Crystal & Symmetry & System & measured & Method & Remark & Result \\
\hline
niobium dioxide bromide & Pmn2$_{1}$ & - & - & HSE06 & - & theoretical E$_{gap}$ 3.08 eV \\
SnSe, doped with 10^19.3 cm⁻³ Ag, grown at 300 °C with anion share 1 & - & - & - & VASP (PBEsol with hybrid band edges) & - & log10 of the hole concentration in cm⁻³ 19.21; log₁₀ of the concentration of compensating charges in cm⁻³ 17.39; chemical potential excess over saturation 0.225 eV \\
Ni$_{2}$MnAl & Fm-3m & (2 1 0) face & - & learned potential, on a structure that it relaxed and DFT didn't & - & E$_{ads}$(H) (MLIP relaxation and energy) -0.71 eV \\
NC-Si-NH-Si(CH$_{2}$)(O)-F dimer configuration (ε = −1%) & - & - & - & Quantum ESPRESSO (PBE, equivalent core) & - & ΔE$_{B}$(O 1s) -0.72 eV; right-atom Si 2p core level shift 2.91 eV \\
CsBaAu4 & P6/mmm & - & - & r2SCAN & - & cell volume per atom 31.0 Å3/atom \\
GaAs (dopant: Be, doping density: 10^18.45/cm³, growth: 1000 °C at anion share 0.65) & - & - & - & VASP (PBEsol with hybrid band edges) & in holes, at the solubility limit & log₁₀ of the upper limit on doping in cm⁻³ 20.35 \\
Cu: the Cu(111) surface with 2 C and 3 O added, structure 5b64f4 & - & - & - & our DFT code (PBEsol) & - & total energy change from the initial state -0.90 eV \\
CsNbRh5As2 & P4/mmm & - & - & PBE & - & E$_{f}$ -0.56 eV per atom \\
Li$_{3}$AlSiO$_{5}$ & Pna2$_{1}$ & - & volume 9.91 Å³/atom (296 K, diffraction) & r2SCAN & - & cell volume per atom 9.9 Å3/atom \\
NaAlS2 & P63mc & - & - & r²SCAN+rVV10 & - & mass density 2.23 g/cm³; energy relative to competing phases 259 meV/atom; cohesion energy 3.91 eV per atom \\
C15 HfW2 & Fd-3m & - & - & r2SCAN & - & E$_{f}$ -0.17 eV per atom \\
PaTe & R-3m & - & - & r2SCAN & - & net magnetization 0.00 Bohr magnetons per atom \\
Σ7(21-30) GB in Ru with co-segregated B and Zr & - & - & - & VASP (PBEsol) & - & boundary energy σ$_{GB}$ -0.426 J/m^2; embrittlement energy 0.240 eV per solute; grain boundary excess volume per unit area 0.983 Å \\
LaNi$_{2}$Ge$_{2}$ & I4/mmm & - & - & r²SCAN+rVV10 & - & cell volume per atom 17.1 Å3/atom \\
PtTe2 & Pbca & - & PtTe2 (moncheite, P-3m1): density 10.16 g/cm³ & r²SCAN+D4 & - & mass density 8.76 g/cm³; energy relative to competing phases 142 meV/atom \\
Hg$_{2}$AsCl$_{2}$ & C2/m & - & volume 25.18 Å³/atom (diffraction) & r2SCAN & - & cell volume per atom 26.1 Å3/atom \\
Tl$_{2}$SrXeS$_{2}$ & R-3m & S vacancy ($\mathrm{V_{S}}$) & - & r²SCAN+rVV10, against HSE06's band edges & - & donor CTL below the CB minimum 1.27 eV; energy of the defect's acceptor level (E$_{VBM}$ = 0) 2.60 eV; depth of the defect's deepest level from the nearer band edge 1.27 eV \\
ZnTe (dopant: P, doping density: 10^16.89/cm³, growth: 450 °C at anion share 0.31) & - & - & - & VASP (PBEsol) & - & log10 of the hole concentration in cm⁻³ 16.90; acceptor level above the valence band maximum 0.0447 eV; chemical potential excess over saturation -0.679 eV \\
CaBe2Ge2-type YIr$_{2}$Si$_{2}$ & - & compare: structure & - & RPBE against the same structure & - & DFT-RPBE total energy minus that of the lower structure reported for this attempt 20 meV/atom \\
LiHf4IrBi2 & I4/mcm & no spin & - & r2SCAN & - & E$_{f}$ -0.49 eV per atom \\
Ba$_{2}$PCl & Fd-3m & - & Ba2PCl (R-3m): volume 35.15 Å³/atom (diffraction) & r²SCAN+rVV10 & - & cell volume per atom 34.9 Å3/atom \\
NaIr2B2 & I4/mmm & - & - & r2SCAN & - & E$_{f}$ -0.31 eV per atom \\
zirconium nitride fluoride & Fmmm & - & - & r²SCAN+rVV10 & - & E$_{f}$ -2.85 eV per atom \\
Ru(0001)-supported Rh$_{3}$Pd at 115 °C under a pressure of 2000 Pa & - & - & - & our DFT code (PBE) & - & minimum exchange energy with the second layer 0.43 eV; activation energy for O + H 1.29 eV; activation energy for OH + H 0.87 eV; log10(cleaning time/s) 2.11 \\
AlSb (dopant: Zn, doping density: 10^17.9/cm³, growth: 520 °C at anion share 0.5) & - & - & - & VASP (PBEsol) & - & log10 of the hole concentration in cm⁻³ 17.81; log₁₀ of the concentration of compensating charges in cm⁻³ 12.4; chemical potential excess over saturation -0.687 eV \\
MgPd2Tl2Pb & R3m & (0001) surface & - & RPBE & relaxed again to a volume 8% larger than its try's & H adsorption energy (RPBE) 0.23 eV; RPBE adsorption energy of CO -0.41 eV; difference in adsorption energy (H minus CO) calculated with the RPBE functional 0.64 eV \\
SmRh2Ge2 & I4/mmm & interstitial H & - & r2SCAN & 4f moments left out & binding energy for single-H insertion -0.48 eV; partial atomic volume of a single added H atom 2.5 Å³; Δμ$_{tot}$ of the cell upon incorporation of a single H atom 0.00 μB \\
RbBaF$_{3}$ & Pnma & element: F, temperature: 800, vacancies: 0 & - & PET-MAD, by classical dynamics & - & E$_{a}$ for F diffusion (perfect crystal, uMLIP-MD) 0.54 eV \\
Ce1 Co2 Ge1 Si1 & I4mm, tetragonal & - & - & r2SCAN & - & E$_{f}$ -0.62 eV per atom \\
ThTc$_{2}$Si$_{2}$ & I4/mmm & - & - & r2SCAN & - & net magnetization 0.00 Bohr magnetons per atom \\
F/Sb-terminated Ge(111) (F:Sb = 2:1, ε = +0.7%) & - & - & - & VASP (PBE) & counted from the hydrogen-terminated face & induced surface stress -0.420 N/m \\
BaSrAgSi & Pmmn & - & - & PBE & - & mass density 4.55 g/cm³; energy relative to competing phases 94 meV/atom; cohesion energy 2.94 eV per atom; DOS at E$_{F}$ 0.71 per eV per atom \\